First-principles data

- CdBe4S5 (No. 160): PBEsol hole mass (harmonic mean over directions) 0.714 m_e
- LaBiAl2O6 (No. 44): PBE (remark: doubtful) hole mass (harmonic mean over directions) 1.652 m_e
- Sr2ZrTiO6 (No. 87), +3.6% shear strain between [100] and [001]: PBEsol (remark: doubtful) hole mass (harmonic mean over directions) 2.095 m_e
- beta-CrPO4 (Cmcm): r²SCAN (remark: not the ground state) hole mass (harmonic mean over directions) 2.223 m_e, largest spin moment on one atom 2.862 μB [experiment: ordered moment 2.55 μB (for Cr, give or take 0.1, at 5 K, by neutron diffraction, on a powder)]
- HgBe3S4 (No. 6), at 4.5 GPa: PBEsol hole mass (harmonic mean over directions) 0.574 m_e
- MgZn2In2O6 (No. 160), +0.8% biaxial strain in the (0001) plane: PBEsol hole mass (harmonic mean over directions) 1.278 m_e, energy relative to the unstrained cell 1.262 meV/atom, mean in-plane stress, positive in tension 2.166 GPa
- Al4SeS3 (No. 156): optB88-vdW hole mass (harmonic mean over directions) 0.556 m_e
- Sn2S3Se (No. 156), -3.6% biaxial strain in the (0001) plane, other dimensions held: PBE+D3(BJ) (remark: doubtful: the gap is so narrow that the bands may be inverted) hole mass (harmonic mean over directions) 0.452 m_e
- BiAs5Se2Te7, nanosheet: r²SCAN (remark: doubtful: two programs disagree under PBEsol) hole mass (harmonic mean over directions) 0.356 m_e
- In2GaP3 (No. 44), -0.8% uniaxial strain along [010]: PBEsol+D3 hole mass (harmonic mean over directions) 0.158 m_e, energy relative to the unstrained cell 0.495 meV/atom, uniaxial stress, positive in tension -0.820 GPa
- BaSrHf2O6 (No. 123): PBEsol (remark: doubtful) hole mass (harmonic mean over directions) 1.255 m_e
- InScO3 (No. 155): PBE hole mass (harmonic mean over directions) 1.415 m_e
- Cd4SSeTe2 (No. 160), +3% biaxial strain in the (0001) plane: PBE (remark: doubtful: the gap is so narrow that the bands may be inverted) hole mass (harmonic mean over directions) 0.135 m_e
- Al3Ta3N8 (No. 174): PBE (remark: doubtful) hole mass (harmonic mean over directions) 1.460 m_e
- Ge5Si7 (No. 8): PBEsol hole mass (harmonic mean over directions) 0.164 m_e
- KSc2AgS4 (P2/m), on the lattice of KSc2AgSe4: PBE hole mass (harmonic mean over directions) 0.509 m_e